First-principles data

| compound | space group | theory | spin moment of Cr [μB] | experiment |
|---|---|---|---|---|
| AlB2-type CrB2 | P6/mmm | PBE0 | 2.36 | ordered moment = 0.5 μB (hexagonal C32 (AlB2-type), single crystal, for Cr, neutron scattering) |
| chromium tetraphosphide | #15 | vdW-DF2 | 1.41 | - |